tetragonal Pt2AgGa (P4/mmm) by PET-OMAD-S (machine-learned potential) => shear modulus (VRH average) 57.56 GPa, VRH-averaged elastic modulus E 155.9 GPa, elastic modulus C11 281.4 GPa, elastic modulus C12 117.2 GPa, elastic modulus C13 147.0 GPa, elastic modulus C33 222.3 GPa
orthorhombic W2Mo4RuAg (Pmmm) by LDA (remark: doubtful: it includes the strain energy of another functional's geometry) => formation energy from the elements 0.3 eV atom⁻¹
orthorhombic TaMnIrRh (Pmmm) by HSE06 (remark: doubtful: it relaxed to a cell whose proportions differ from the given one's by over 8%) => volume per atom 15 A^3/atom
Hf2TaW2N5 (P3m1), on the lattice of Ti2TaW2N5 by LDA => calculated energy band gap 0.0 eV
orthorhombic Y2CuGe (Amm2) by r2SCAN (remark: without LO-TO splitting) => highest optical phonon frequency at Γ 194 1/cm
tetragonal WRuCo2 (P4/mmm) by r2SCAN => elastic-constant Debye temperature TD 516.8 K
epsilon-Cu3Sn (Pmmn), +1.6% biaxial strain in (001), no Poisson relaxation by PBEsol => frequency of the lowest Γ-point optical mode (negative values denote imaginary frequencies) 88.99 1/cm
orthorhombic Au3Cu5 (Cmmm), +2.4% isotropic strain within the (001) plane by HISS+SOC => volume per atom 14 A^3/atom
orthorhombic TaIrCu (Imm2) by r2SCAN => crystallographic density Dx 16.63 g/cc, mean nearest-neighbour (NN) spacing 2.697 angstrom, a-axis length 2.857 angstrom, cell parameter along the b axis 3.734 angstrom, c-axis lattice parameter 8.175 angstrom, average distance from the Cu site to its 12 nearest neighbors 2.741 angstrom
tetragonal Pd5Cu (P4/mmm) by HISS => density of states within about 0.2 eV of the Fermi energy 0.668 states/eV per atom
orthorhombic CdZn7Se2Te6 (Pmm2) by PBEsol (remark: doubtful) => static εr 12
NiAs-type IrSn (P63/mmc) by LDA => volume per atom 19 A^3/atom; vs expt.: volume = 19.05 Å³/atom (diffraction)